## InGaScAlS₆ (space group Cm)
SevenNet-0 (machine-learned potential) results
volume: 20.6 A^3/atom

## PbHgSeTe (space group P3m1)
PET-MAD-S 1.6 (machine-learned potential) results
volume: 37.4 A^3/atom

## CoNiGeSi (space group P4mm)
DFT (PBE) results
volume: 12.3 A^3/atom

## ordered Ba₀.₅Sr₀.₅RuO₃ (space group Fm-3m)
DFT (PBEsol) results
volume: 12.3 A^3/atom

## TiNbN₂ (space group P-6m2)
optB88-vdW results
volume: 10.5 A^3/atom

## KNaGeF6 (space group F-43m), -0.5% biaxial strain in the (001) plane
PET-MAD-S 1.6+D3(BJ) (machine-learned potential) results
volume: 14.4 A^3/atom

## Rb₅PI₂ (space group P4/mmm), under 0.5 GPa
PBE+D3 results
volume: 50.8 A^3/atom

## Si₂N₂O (space group Cmc2₁)
SCAN results
volume: 11.8 A^3/atom
experiment: volume = 11.70 Å³/atom (diffraction)

## Pb₂MnHgO₄ (space group P4/mmm), under 7.5 GPa
DFT (PBE) results
volume: 15.5 A^3/atom

## ZrGeO₄ (space group P-42₁m)
DFT (PBE) results
volume: 11.4 A^3/atom
experiment: ZrGeO4 (I41/a): volume = 10.41 Å³/atom (diffraction)

## HfNbN₂ (space group C2/m), uniaxial strain ε = +1.2% along [100]
PET-OMat-S (machine-learned potential) results
volume: 11.4 A^3/atom

## In₃Ga₂AlN₆ (space group P3m1)
GFN1-xTB (tight binding) results
volume: 14.9 A^3/atom